Simulation summary

## AlCd2AgSe4 (space group P1), P1 ordered phase, 54% dissimilar pairs
HSE06 results
volume per atom: 27.0 Å³ per atom

## AgNCO (space group P21/m)
rev-vdW-DF2 results
remark: doubtful: it relaxed to a cell whose proportions differ from the given one's by over 8%
volume per atom: 15.4 Å³ per atom
measured: volume = 14.89 Å³/atom (diffraction)

## Hf3SiO (space group Cmcm), at a pressure of 3 GPa
PET-MAD-S 1.6 (machine-learned potential) results
volume per atom: 15.5 Å³ per atom

## LiNbIrAl (space group P4222)
PBEsol results
volume per atom: 14.6 Å³ per atom

## NbSi7C3Ge5 (space group R3m)
PET-MAD-S 1.6 (machine-learned potential) results
volume per atom: 17.3 Å³ per atom

## BiCdIn (space group Pnma)
PBEsol results
volume per atom: 26.5 Å³ per atom

## ZnSbAs (space group P3m1), (0001) biaxial strain, ε = -3%
optPBE-vdW results
volume per atom: 22.2 Å³ per atom

## Cd3Be5S4Se4 (space group P3m1)
MACE-MPA-0 (machine-learned potential) results
volume per atom: 20.0 Å³ per atom

## ScSb2 (space group P4/nmm)
HSE06 results
volume per atom: 24.6 Å³ per atom

## B19 RhMo, (100) biaxial strain, ε = +1%
SevenNet-0 (machine-learned potential) results
volume per atom: 15.0 Å³ per atom

## Os2Y2CGe2 (space group C2/m)
BEEF-vdW results
volume per atom: 17.8 Å³ per atom

## PtCoO4 (space group I4_1md), collinear AFM, moments changing sign from one (001) plane to the next
r2SCAN results
volume per atom: 9.8 Å³ per atom